Simulation summary

Within MACE-MPA-0+D3(BJ) (machine-learned potential), rock-salt CaTe is found to have an atomic volume of 31 Å³/atom. Experiment gives CaTe (Fm-3m) a volume of 31.93 Å³/atom (diffraction). Within DFT-r2SCAN, orthorhombic ZrRu3O8 (Immm) is found to have a density of 6.550 g/cm3, an average nearest-neighbor distance of 1.963 angstrom, a lattice parameter a of 6.199 angstrom, a b of 6.527 angstrom, a c-axis lattice parameter of 6.547 angstrom and an average nearest-neighbor distance at the 6-coordinate Zr site of 2.083 angstrom. tetragonal ordered Hf0.5Zr1.5Hg (P4mm) (at the lattice parameters of HfZr3Pt2) was studied in DFT-r2SCAN (remark: without LO-TO splitting), where its highest optical phonon frequency at Γ equals 240 cm^-1. Within PET-OMAD-S (machine-learned potential), orthorhombic NaSnH (Ama2) is found to have a formation enthalpy of -0.1 eV atom⁻¹. zinc-blende CdSe (F-43m) (-2% (110) biaxial strain) was studied in DFT-HSE06, where its calculated band gap equals 1.4 eV. When unstrained CdSe (zinc blende, F-43m) is measured, the band gap is 1.71 eV. tetragonal ordered Mg0.6Hg0.4Se (I-4m2) was studied in PET-MAD-S 1.6 (machine-learned potential), where its bulk modulus K equals 47 GPa. Within HISS, hexagonal Gd2O3 (-1.2% (10-10) biaxial strain) is found to have an atomic volume of 14 Å³/atom. As measured, unstrained Gd2O3 (Ia-3) has a volume of 15.80 Å³/atom (293 K, diffraction). Within SevenNet-0 (machine-learned potential), cubic GaNbO4 (F-43m) (remark: without LO-TO splitting) is found to have a highest optical phonon frequency at Γ of 981 cm^-1. Within MACE-MPA-0 (machine-learned potential), rhombohedral InGa2AlO6 (R-3) is found to have a bulk modulus K of 160 GPa. NiAl2 (Immm) was studied in MS-PBEl, where its formation enthalpy equals -0.4 eV atom⁻¹. monoclinic YScSeS (Pm) was studied in DFT-PBEsol, where its D(E) averaged from about 0.4 eV below to about 0.4 eV above EF equals 0.408 states/eV per atom, its Hill shear modulus equals 56.88 GPa, its aggregate Young's modulus Y (VRH) equals 142.2 GPa, its frequency of the highest optical mode at Γ in the computed cell equals 341.9 cm^-1, its E_mix (ref. YScSe2 and YScS2, both R3m) equals 5.740 meV atom⁻¹ and its Poisson's ratio (Voigt–Reuss–Hill average) equals 0.250. Within DFT-HSE06, tetragonal TaTi2AlB (P4/mmm) is found to have a formation enthalpy of -0.4 eV atom⁻¹. hexagonal Sc2SbBi (P63/mmc) (+0.5% (0001) biaxial strain) was studied in BEEF-vdW, where its atomic volume equals 27 Å³/atom. Within DFT-HSE06, tetragonal Al4P2AsSb (I-4) is found to have a density of 3.300 g/cm3, an average nearest-neighbor distance of 2.424 angstrom, a lattice parameter a of 5.701 angstrom, a c-axis lattice parameter of 11.35 angstrom and an average distance from Al to its 4 nearest neighbors of 2.469 angstrom. Within vdW-DF-cx, orthorhombic Ti2WAu (Ama2) (remark: doubtful: it includes the strain energy of another functional's geometry) is found to have a formation enthalpy of -0.2 eV atom⁻¹. orthorhombic Cu2HgGeSe2Te2 (Fmm2) was studied in vdW-DF3-opt2, where its D(E) averaged from about 0.2 eV below to about 0.2 eV above EF equals 0.107 states/eV per atom.